DFT results

## Nd₃Ni₆Al₂ (Im3̄m)
PBE results
E_f: -0.45 eV/atom

## ordered Hf₀.₅Zr₀.₅N (P6̄m2)
PW91 results
atomic volume: 12.0 A^3/atom

## L12 PdCu₃ (Pm3̄m)
LDA results
density of states within about 0.2 eV of the Fermi energy: 0.353 states/eV per atom
Fermi-surface average of vF: 6.652 10⁵ m/s

## cobalt monosilicide (F4̄3m)
revPBE results
remark: doubtful: it includes the strain energy of another functional's geometry
energy difference ΔE with respect to the P213 phase: 958.8 meV/atom

## YInGa₂O₆ (R3)
MACE-MPA-0 (machine-learned potential) results
lowest optical phonon frequency at Γ (imaginary shown as negative): 125.2 cm-1

## α-tin(II) oxide (P4/nmm), (001) plane strained biaxially by +1.6%, remaining dimensions unchanged
PBE+D3(BJ) results
average nearest-neighbour interatomic distance: 2.260 Å
shortest Sn nearest-neighbour distance: 2.260 Å
distance from tin to the furthest atom in its first coordination sphere: 2.260 Å

## rock-salt zirconium(III) nitride
vdW-DF-cx results
elastic stiffness c44: 123.0 GPa
Poisson's ratio νH in the Hill approximation: 0.253
polycrystalline longitudinal sound velocity: 8.179 km s⁻¹
vt (polycrystal): 4.703 km s⁻¹
Debye temperature from elastic constants: 679.9 K
experimental value: C44 138 GPa (295 K, neutron scattering), Poisson's ratio 0.25, Debye temperature 515 K (calorimetric)

## ordered Mg₀.₅Hg₀.₅Te (R3̄m)
PET-MAD-S 1.6 (machine-learned potential) results
relative energy vs. P4/mmm ordering: 42.66 meV/atom

## TiTaGeSi₃ (C2), (100) biaxial strain, ε = -1.2%
PBE results
atomic volume: 14.6 A^3/atom

## lithium niobite (LiNbO₂), (0001) biaxial strain, ε = +1%
HSE06@PBE results
calculated minimum vertical band gap: 2.309 eV

## Fe₉Ga₂Al (I4/mmm)
PET-OMat-S (machine-learned potential) results
lowest optical phonon frequency at Γ (imaginary shown as negative): 86.78 cm-1

## Ca₃PSb (Pmm2)
HSE06@PBE results
remark: doubtful: the step to a band edge, which was taken from another method's bands, may not hold here
calculated minimum vertical band gap: 0.964 eV

## Pb₂BiTaO₆ (P4/mmm), at the lattice parameters of Ba₂BiTaO₆
r2SCAN+rVV10 results
remark: doubtful
density of states within about 0.2 eV of the Fermi energy: 0.146 states/eV per atom

## K2AuP (Cmcm)
PBE results
atomic volume: 29.1 A^3/atom
experimental value: volume 27.90 Å³/atom (diffraction)

## MnZn (Pm3̄m)
HSE06 results
maximum site-projected spin moment: 3.960 Bohr magnetons
experimental value: Mn0.50Zn0.50 (alloy, β1, CsCl type, Pm-3m): ordered moment 3.4 μB (for Mn, canted, total Mn moment, neutron diffraction)

## ordered Mg₀.₅Zn₀.₅O (Pm), (010) biaxial strain, ε = +2%
rigid-ion Morse (force field) results
strain energy per atom: 4.375 meV/atom
average in-plane stress (tensile positive): 3.101 GPa